Calculated properties

crystal & symmetry & case & experimental value & method & result \\
\hline
AgAl$_{3}$ & P4/mmm, tetragonal & on the lattice of Ru3Ag & - & MACE-MPA-0 (machine-learned potential) & G$_{VRH}$ 40.63 GPa; VRH-averaged elastic modulus E 113.0 GPa; c$_{11}$ 280.9 GPa; c$_{12}$ 130.9 GPa; c$_{13}$ 130.9 GPa; c$_{33}$ 213.6 GPa \\
K4BeAs2 & R-3m & - & - & HSE06@PBE & calculated minimum vertical band gap 1.616 eV \\
bcc Ta & - & +1% biaxial strain in the (001) plane & unstrained Ta (cubic, Im-3m): density = 16.6 g/cm³ & PBEsol & density 16.87 g/cm³; mean nearest-neighbour distance 2.850 Å; distance from tantalum to the closest atom in its first coordination shell 2.850 Å; distance from Ta to its farthest first-shell neighbor 2.850 Å; relative change in the (001) interplanar spacing -1.226 % \\
CsO & Immm, orthorhombic & - & volume = 26.11 Å³/atom (diffraction) & BLYP+D3 & volume per atom 28 Å^3/atom \\
CuNiAl3 & P3m1 & - & - & RPBE & calculated electronic band gap 0.0 eV \\
HgMg2S3 & P3m1 & - & - & HSE06@PBE & calculated electronic band gap 2.1 eV \\
Sn$_{2}$CaGe$_{2}$ & P$\bar{3}$m1, trigonal & - & - & MACE-MPA-0 (machine-learned potential) & volume per atom 27 Å^3/atom \\
AlB2-type YB$_{2}$ & - & at 3 GPa & YB2 (P6/mmm) at ambient pressure: resistivity = 39 μΩ cm (298 K) & PBEsol & intrinsic resistivity at 300 K 12 micro-ohm cm \\